DFT results

Experimentally, SiO2 (P3221) has a band gap of 9.0 eV (quartz, approximate). alpha-quartz SiO2 (P3221) was studied in mBJ, where its theoretical band-gap energy equals 8.56 eV. Experimentally, Zr0.5Ti0.5O2 (alloy, Pbcn) has a band gap of 3.65 eV (diffuse reflectance at room temperature). ordered Zr<sub>0.5</sub>Ti<sub>0.5</sub>O<sub>2</sub> (Pmc2<sub>1</sub>) was studied in DFT-PBEsol, where its theoretical band-gap energy equals 2.80 eV. Within DFT-PBEsol, HfVB2 (Pmn21) is found to have a theoretical band-gap energy of 0.00 eV. A sheet of MoSeTe (P-3m1) (3 layers) was studied in DFT (LDA), where its theoretical band-gap energy equals 0.43 eV. Within DFT-HSE06, Tl2BrCl (P4/mmm) is found to have a theoretical band-gap energy of 2.63 eV. When Bi2Te2S (R-3m) is measured, the band gap is 0.22 eV (polycrystal, from the Seebeck coefficient against temperature). tetradymite (Bi<sub>2</sub>Te<sub>2</sub>S) was studied in DFT-HSE06, where its theoretical band-gap energy equals 0.73 eV. Measurements on bulk LiInO2 (tetragonal, I41/amd) find a band gap of 4.0 eV (powder, UV-vis diffuse reflectance). Within DFT-PBE, the (001) surface plane of α-LiFeO2-type lithium indium oxide (film thickness 7.1 Å) is found to have a theoretical band-gap energy of 0.90 eV. Within HSE06@PBE, a (11-20) film of ordered Ga<sub>0.5</sub>Al<sub>0.5</sub>As (~8 Å thick ({110} of the parent cubic lattice), outermost As replaced by P) is found to have a theoretical band-gap energy of 1.80 eV. Measurements on GeSe (Pnma) find a band gap of 1.26 eV (nanostructure, 4 layers, diffuse reflectance). A sheet of α-germanium selenide (Pnma) (N = 3 layers) was studied in HSE06@PBE, where its theoretical band-gap energy equals 1.56 eV. As measured, SnS2 (P-3m1) has a band gap of 2.3 eV (hexagonal). Within HSE06@PBE, 2H-SnS2 (P-3m1) is found to have a theoretical band-gap energy of 2.05 eV. Within DFT (LDA), InGaTe<sub>5</sub> (I-4) is found to have a theoretical band-gap energy of 0.72 eV. Within DFT-PBE, YTi2Si2 (P-3m1) is found to have a theoretical band-gap energy of 0.00 eV. When CsI (CsCl type, Pm-3m) is measured, the band gap is 6.1 eV. rocksalt cesium iodide was studied in DFT-HSE06, where its theoretical band-gap energy equals 5.02 eV. The (010) surface of In2GaP3 (Imm2) (12.1 Å film) was studied in HSE06@PBE, where its theoretical band-gap energy equals 1.79 eV. As measured, La2O3 (P-3m1) has a band gap of 5.5 eV (optical edge). Within HSE06@PBE, hexagonal La2O3 (P-3m1) is found to have a theoretical band-gap energy of 5.72 eV. As measured, bulk TiSi (Pnma) has a band gap of 0 eV (metallic, no gap). Within revPBE, the (010) surface of TiSi (Cmmm) (6.3 Å film) is found to have a theoretical band-gap energy of 0.00 eV. As measured, Si0.5Ge0.5 (alloy, amorphous) has an optical gap of 1.43 eV (film, hydrogenated a-Si,Ge:H, about 50 at.% Ge, magnetron sputtered, Tauc plot). Within DFT-HSE06, zincblende Si<sub>0.5</sub>Ge<sub>0.5</sub> is found to have a theoretical band-gap energy of 1.13 eV. Li<sub>4</sub>Cu<sub>3</sub>AgS<sub>4</sub> (I-42m) was studied in DFT-HSE06, where its theoretical band-gap energy equals 1.64 eV. Within DFT-PBEsol, the (010) surface plane of Zr<sub>2</sub>Ti<sub>2</sub>VN<sub>5</sub> (Imm2) (film thickness 6.5 Å) is found to have a theoretical band-gap energy of 0.00 eV. Experimentally, GaN (F-43m) has a band gap of 3.27 eV (zinc-blende, approximate value). zinc-blende GaN (F-43m) was studied in DFT-PBEsol, where its theoretical band-gap energy equals 1.72 eV. ThNiIn (P-62m) was studied in r2SCAN+SOC, where its theoretical band-gap energy equals 0.00 eV. Experimentally, bulk CdTe (zinc blende, F-43m) has a band gap of 1.5 eV. Within DFT (LDA), the (110) surface plane of zincblende cadmium telluride (F-43m) (film thickness 6.8 Å) is found to have a theoretical band-gap energy of 1.43 eV. When bulk LiNbO3 (trigonal, R3c) is measured, the band gap is 4.0 eV. The (10-11) surface of ilmenite-type LiNbO3 (R-3) (8.7 Å film) was studied in HSE06@PBE, where its theoretical band-gap energy equals 5.52 eV. As measured, ZrO2 (phase not stated) has a band gap of 5.8 eV (gate oxide). Within DFT-r2SCAN, the (001) surface of cotunnite-type ZrO2 (Pnma) (12.9 Å film) is found to have a theoretical band-gap energy of 3.85 eV.